DFT results

stannite ZnCu2GeSe4 (space group I-42m), at 6 GPa by PBE => atomic volume 20.8 Å3/atom [measured: ZnCu2GeSe4 (I-42m) at ambient pressure: volume 21.73 Å³/atom (diffraction)]
NbTi2MoS8 (space group P-6m2), -1.6% uniaxial strain along [11-20] by PBE+D3(BJ) => atomic volume 17.9 Å3/atom
rutile NbO2 (space group P4_2/mnm) by SevenNet-0 (machine-learned potential) => atomic volume 12.2 Å3/atom [measured: NbO2 (I41/a): volume 11.72 Å³/atom (diffraction)]
TaTiPb2O6 (space group P4/mmm) by AM05 => atomic volume 12.7 Å3/atom
Sb (space group Pm-3m) by LDA => atomic volume 29.0 Å3/atom [measured: volume 31.55 Å³/atom (diffraction)]
ordered InSe0.5S0.5 (space group P-6m2) by PBE+D4 => atomic volume 27.8 Å3/atom
CaO2 (space group I4/mmm) by LDA => atomic volume 11.3 Å3/atom
GeTi2O6 (space group C222) by SevenNet-0 (machine-learned potential) => atomic volume 19.2 Å3/atom
hcp Pt (space group P6_3/mmc) by r2SCAN => atomic volume 15.5 Å3/atom [measured: Pt (Fm-3m): volume 15.09 Å³/atom (diffraction)]
Ge5SiN8 (space group I-4) by PBE => atomic volume 11.3 Å3/atom
PbTiSrBaO6 (space group Pmm2) by r2SCAN => atomic volume 14.1 Å3/atom
tetragonal SnP, -1% biaxial strain in the (001) plane by PET-MAD-S 1.6 (machine-learned potential) => atomic volume 22.1 Å3/atom
wurtzite GaSb (space group P63mc) by PBE+D4 => atomic volume 28.5 Å3/atom
HfC2 (space group P6/mmm) by rSCAN => atomic volume 9.6 Å3/atom
BiTlS2 (space group R-3m), at 4 GPa by MACE-MPA-0 (machine-learned potential) => atomic volume 25.8 Å3/atom [measured: BiTlS2 (R-3m) at ambient pressure: volume 26.59 Å³/atom (295 K, diffraction)]
Fe4P (space group Pm-3m) by PBEsol => atomic volume 13.6 Å3/atom
In2Al7Ni6 (space group R3), -1.2% uniaxial strain along [1-100] by PBE => atomic volume 14.7 Å3/atom
BiBaLi (space group P-6m2) by PBE => atomic volume 34.0 Å3/atom
Fe6ZrGe6 (space group P6/mmm) by PBE => atomic volume 13.9 Å3/atom [measured: volume 13.59 Å³/atom (diffraction)]
zinc-blende BeS, -1% uniaxial strain along [001] by r2SCAN => atomic volume 14.4 Å3/atom
Mg2AsBr (space group R-3m), -1% biaxial strain in the (10-10) plane by PBE => atomic volume 23.1 Å3/atom
MnAuC2O6 (space group R-3) by LDA => atomic volume 10.2 Å3/atom
monoclinic NbAlO4 (space group C2/m), -1% uniaxial strain along [001] by CHGNet 0.3.0 (machine-learned potential) => atomic volume 12.2 Å3/atom
Sr3Hf3In2C2 (space group P-4m2) by PET-OMat-S (machine-learned potential) => atomic volume 23.6 Å3/atom